First-principles data

DFT (LDA) run on ordered CdSe₀.₈Te₀.₂ (No. 160) finished: volume = 28.4 Å³ per atom
DFT (PBEsol) run on AuHg₂BSe₂S₂ (No. 31) finished: volume = 21.7 Å³ per atom
DFT (r2SCAN) run on TiRh (No. 10) finished: volume = 14.7 Å³ per atom; vs experiment: TiRh (P4/mmm): volume = 14.95 Å³/atom (diffraction)
DFT (PBEsol) run on HgZn4Te4S (I-4) finished: volume = 27.0 Å³ per atom